First-principles data

1. TaW6 (space group Fmmm), +2% biaxial strain in the (010) plane: PBE first-shell Ta bond distance (max.) 2.878 Å, perpendicular strain ε_⊥ along the (010) normal -1.725 %
2. Cd4Mn2S3Se3 (space group P3m1): PET-OMat-S (machine-learned potential) volume 26.6 A^3/atom
3. SiCO4 (space group P2), +4.5% biaxial strain in the (001) plane: PBEsol a 5.174 Å, unit-cell edge length b 4.575 Å, c-axis length 7.748 Å, D_calc 2.828 g/cm³, avg. NN distance r_NN 1.449 Å, distance from silicon to the closest atom in its first coordination shell 1.611 Å
4. CuBiTeSe (space group Pmc21): PBEsol (remark: doubtful) electronic density of states near the Fermi level (within about 0.2 eV) 0.211 states/eV per atom
5. iron palladium (space group Pm-3m): rev-vdW-DF2 (remark: not the ground state) maximum local spin moment 3.029 Bohr magnetons [expt.: FePd (P4/mmm): ordered moment = 3.01 μB (powder, for Fe, neutron diffraction at room temperature)]
6. Sb2STe2 (space group R3m), at 6 GPa: PBEsol+D3(BJ) lowest zone-centre optic mode frequency (negative when imaginary) 67.75 1/cm
7. Cd2SSe (space group P3m1), +3% biaxial strain in the (11-20) plane: PBEsol calculated lowest direct band-gap energy E_dir 0.378 eV
8. cubic lanthanum aluminate, +3% uniaxial strain along [001]: PBEsol calculated energy band gap 2.90 eV [expt.: unstrained LaAlO3 (amorphous): band gap = 5.6 eV]
9. Ba3B2As4 (space group P212121), -1% biaxial strain in the (010) plane: PBEsol electron effective mass m* 0.66 m_e
10. MoSn3S8 (space group Pm): LDA electronic density of states near the Fermi level (within about 0.4 eV) 0.256 states/eV per atom
11. beta-copper(I) iodide (space group P63mc): LDA formation enthalpy -0.33 eV/atom [expt.: CuI (marshite, F-43m): formation enthalpy = -0.351 eV/atom (298 K)]
12. GaAl3As4 (space group Amm2): PBEsol calculated lowest direct band-gap energy E_dir 1.074 eV [expt.: Ga0.25Al0.75As (alloy, F-43m): smallest direct gap = 2.42 eV (300 K, Schottky barrier photoresponse)]
13. MgZnO2 (space group Pmc21), +3% uniaxial strain along [100]: AM05 calculated energy band gap 2.03 eV [expt.: Mg0.5Zn0.5O (alloy): band gap = 4.5 eV (film)]
14. Ga4P3Sb (space group Amm2), +1.5% uniaxial strain along [100], other dimensions held: LAK calculated lowest direct band-gap energy E_dir 0.548 eV
15. Cd3ZnS4 (space group P3m1), -2.4% biaxial strain in the (0001) plane: PBE volume 24.1 A^3/atom
16. zirconium germanate (space group I-4m2): PBE volume 12.8 A^3/atom [expt.: ZrGeO4 (I41/a): volume = 10.41 Å³/atom (diffraction)]
17. PtAuZn2Ge2 (space group R-3m): SevenNet-l3i5 (machine-learned potential) (remark: without LO-TO splitting) highest phonon wavenumber at q = 0 (without LO–TO splitting) 150 1/cm
18. Ru (space group Fm-3m): PBEsol second-order elastic constant C44 275.9 GPa, isotropic Poisson ratio (VRH) 0.248, longitudinal wave velocity of the polycrystalline aggregate 7.066 km s⁻¹, polycrystalline transverse sound velocity 4.091 km s⁻¹, θ_D^el 567.4 K [expt.: Ru (A3, P63/mmc): Debye temperature = 580 K; Ru (P63/mmc): Poisson's ratio = 0.245 (single crystal, Hill average of measured single-crystal constants), longitudinal speed of sound = 6.78 km/s (single crystal, 295 K); Ru (hcp, P63/mmc): transverse speed of sound = 3740 m/s, or 3.74 km/s]
19. carobbiite (potassium fluoride): optB88-vdW electron effective mass m* 0.54 m_e
20. ZrMoN2 (space group P4/mmm): r2SCAN bulk modulus 296 GPa
21. Pb2TiNbO6 (space group P4/mmm), -2.25% biaxial strain in the (001) plane, other dimensions held: MACE-MPA-0 (machine-learned potential) E_strain 17.60 meV per atom, half-trace of the in-plane stress tensor (compression negative) -10.12 GPa
22. BaAg2Pb (space group R-3m), -3% uniaxial strain along [0001], other dimensions held: PBEsol calculated energy band gap 0.00 eV
23. spinel cadmium aluminate, +0.8% uniaxial strain along [001]: LDA (VWN) calculated energy band gap 2.71 eV
24. In3GaAs3Sb (space group Amm2): PBEsol arithmetic mean of the Voigt and Reuss shear moduli 25.63 GPa, Hill-averaged Young's modulus 66.15 GPa, isotropic Poisson ratio (VRH) 0.290, calculated Vickers hardness (empirical relation) 3.871 GPa, longitudinal wave velocity of the polycrystalline aggregate 3.948 km s⁻¹, polycrystalline transverse sound velocity 2.146 km s⁻¹